Calculated properties

Task: estimate the DFT-PBEsol result for orthorhombic HfSn2SiO8 (Cmmm, no. 65) (+3% (001) biaxial strain).
Answer: hole eff. mass (directional harmonic avg.) 1.883 mₑ, E(ε) − E(0) 20.01 meV per atom and average in-plane stress (σxx + σyy)/2 (tensile > 0) 9.423 GPa

Q: What does MACE-MPA-0 (machine-learned potential) give for YTiGe (P4/nmm) (-2.4% biaxial strain in the (001) plane)?
A: The E(ε) − E(0) is 13.45 meV per atom and the average in-plane stress (σxx + σyy)/2 (tensile > 0) is -4.337 GPa.

Experimentally, unstrained SnO2 (P42/mnm) has a highest zone-centre phonon of 781 cm⁻¹ (Raman).
Q: What does DFT-PBE give for rutile SnO2 (+1% (001) biaxial strain) (remark: without LO-TO splitting)?
A: The highest-frequency Γ mode without LO–TO splitting is 690 cm^-1.

Task: estimate the LAK result for trigonal BaGeCO (P3m1, no. 156) (remark: doubtful: it includes the strain energy of another functional's geometry).
Answer: enthalpy of formation -0.7 eV atom⁻¹

Task: estimate the DFT-PBEsol result for La2MnSnO6 (C2/m) (+1% uniaxial strain along [100]).
Answer: length of lattice vector a 10.08 angstrom, unit-cell parameter b 5.660 angstrom, c-axis length 5.731 angstrom, density ρ 6.819 g/cm3, avg. NN distance rNN 2.129 angstrom and shortest center-to-vertex distance in the Sn coordination polyhedron 2.068 angstrom

Task: estimate the DFT-PBEsol result for CdZnSe2 (R3m).
Answer: length of lattice vector a 4.132 angstrom, c-axis length 20.45 angstrom, density ρ 5.533 g/cm3, avg. NN distance rNN 2.490 angstrom, shortest center-to-vertex distance in the Zn coordination polyhedron 2.433 angstrom and d_max from Zn to its first coordination shell 2.495 angstrom

Q: What does DFT-PBEsol give for Y2InN3 (P-3m1)?
A: The second-order elastic constant C33 is 311.7 GPa, the second-order elastic constant C44 is 81.24 GPa, the Hill-averaged Poisson ratio is 0.265, the vL (polycrystal) is 6.654 km s⁻¹, the aggregate shear-wave velocity VS is 3.760 km s⁻¹ and the elastic Debye temperature θD is 520.5 K.

Q: What does MACE-MPA-0 (machine-learned potential) give for tetragonal SrBaRhO4 (I4mm, no. 107)?
A: The lowest zone-center optical phonon frequency (negative if imaginary) is 61.35 cm^-1.

As measured, HfN (Fm-3m) has a shear modulus of 202 GPa (cubic), a Young's modulus of 411 GPa (rock salt), a C11 of 679 GPa (rock salt) and a C12 of 119 GPa (rock salt).
Task: estimate the DFT-PBE result for rock salt HfN.
Answer: DOS within ~0.2 eV of EF 0.301 states/eV per atom, mean Fermi velocity ⟨vF⟩ 11.04 10⁵ m/s, VRH shear modulus G 154.6 GPa, E_Hill 390.1 GPa, second-order elastic constant C11 599.9 GPa and second-order elastic constant C12 109.4 GPa

Task: estimate the RPBE result for cubic AgGaSi (F-43m, no. 216) (remark: without LO-TO splitting).
Answer: highest-frequency Γ mode without LO–TO splitting 197 cm^-1

Task: estimate the PET-MAD-S 1.6 (machine-learned potential) result for triclinic LiGaMo2O8 (P-1, no. 2) (-2.4% (010) biaxial strain).
Answer: E(ε) − E(0) 4.747 meV per atom and average in-plane stress (σxx + σyy)/2 (tensile > 0) -2.469 GPa

Task: estimate the DFT-PBEsol result for Cr3Si (Fm-3m).
Answer: lowest zone-center optical phonon frequency (negative if imaginary) 189.5 cm^-1

Q: What does DFT-PBE give for a 2D form of GaSe?
A: The length of lattice vector a is 3.814 angstrom, the avg. NN distance rNN is 2.482 angstrom, the vertical height h between the lowest and highest atoms is 4.812 angstrom, the shortest center-to-vertex distance in the Se coordination polyhedron is 2.495 angstrom and the d_max from Se to its first coordination shell is 2.495 angstrom.

Task: estimate the PET-OMat-S (machine-learned potential) result for hexagonal RbBa2PCl2 (P-6m2, no. 187) (lattice fixed to that of CsBa2PCl2).
Answer: lowest zone-center optical phonon frequency (negative if imaginary) 31.90 cm^-1

Task: estimate the PET-OMat-S (machine-learned potential) result for tetragonal ordered Cd0.25Hg0.75Se0.25Te0.75 (P4/mmm, no. 123).
Answer: VRH shear modulus G 18.65 GPa, E_Hill 49.53 GPa, second-order elastic constant C11 79.24 GPa, second-order elastic constant C12 30.74 GPa, second-order elastic constant C13 31.38 GPa and second-order elastic constant C33 86.93 GPa

Task: estimate the PET-OMAD-S (machine-learned potential) result for trigonal Li13Sn5 (P-3m1, no. 164) (uniaxial [1-100] strain of +1.6%).
Answer: E(ε) − E(0) 0.624 meV per atom and axial stress under uniaxial loading (tensile positive) 0.712 GPa

Q: What does DFT-PBE give for orthorhombic MoCoCu2 (Amm2, no. 38)?
A: The mean atomic volume is 13 Å³ per atom.

Q: What does DFT-PBE give for SrMnSn2 (I4/mmm) (remark: not the ground state)?
A: The mean atomic volume is 28 Å³ per atom.

Task: estimate the DFT-PBE result for tetragonal Ba2SbVO6 (P4/mmm, no. 123) (NSP calculation).
Answer: total energy referenced to the ferromagnetically initialised calculation 208.1 meV per V atom

Task: estimate the PET-MAD-S 1.6+D3(BJ) (machine-learned potential) result for CuPt-ordered In2PAs (R3m).
Answer: lowest zone-center optical phonon frequency (negative if imaginary) 45.92 cm^-1

Task: estimate the DFT-PBE result for rhombohedral ordered In0.5Ga0.5P0.5As0.5 (R3m, no. 160) (+1% (0001) biaxial strain).
Answer: mean atomic volume 25 Å³ per atom

Task: estimate the DFT-PBEsol result for rhombohedral MgHgSbBr (R3m, no. 160).
Answer: mean atomic volume 35 Å³ per atom

Q: What does PET-OMAD-S (machine-learned potential) give for CuPt-ordered GaAs0.5Sb0.5?
A: The enthalpy of formation is -0.2 eV atom⁻¹.

Q: What does DFT (LDA) give for monoclinic SbFeO2F2 (C2/c, no. 15) (2 GPa)?
A: The computed direct band gap is 0.324 eV.

Q: What does HSE03 give for a 2D form of NiO (isotropic in-plane strain of +0.75%) (remark: doubtful: the run may have ended in a false, metastable or unconverged electronic or spin state)?
A: The computed band gap is 0.0 eV.

Task: estimate the MACE-MPA-0 (machine-learned potential) result for rhombohedral Nb5C2N3 (R-3m, no. 166).
Answer: second-order elastic constant C44 81.62 GPa, Hill-averaged Poisson ratio 0.388, vL (polycrystal) 7.112 km s⁻¹, aggregate shear-wave velocity VS 3.044 km s⁻¹ and elastic Debye temperature θD 458.1 K

Q: What does PBE+D3 give for Ba3SSe2 (P-6m2)?
A: The electron effective mass m* is 0.70 mₑ.

Task: estimate the DFT-PBEsol result for rhombohedral Os2CdZn4Ga (R-3m, no. 166) (8 GPa).
Answer: DOS within ~0.2 eV of EF 0.372 states/eV per atom

Q: What does HSE06@PBE give for cubic Rb4ZrSe4 (P-43m, no. 215) (-1% (110) biaxial strain)?
A: The computed direct band gap is 3.674 eV.

Task: estimate the DFT-PBE result for tetragonal SrFeCO2 (P4/mmm, no. 123) (uniaxial [001] strain of +1.5%).
Answer: net spin moment 0.3 μ_B/atom

Task: estimate the SCAN result for a 2D form of ordered Sn0.5Ge0.5HfO3 (isotropic in-plane strain of +1.5%) (remark: doubtful).
Answer: electron affinity χ 2.7 eV

Q: What does DFT-r2SCAN give for Na6NiB4O10 (P-1)?
A: The net spin moment is 0.1 μ_B/atom.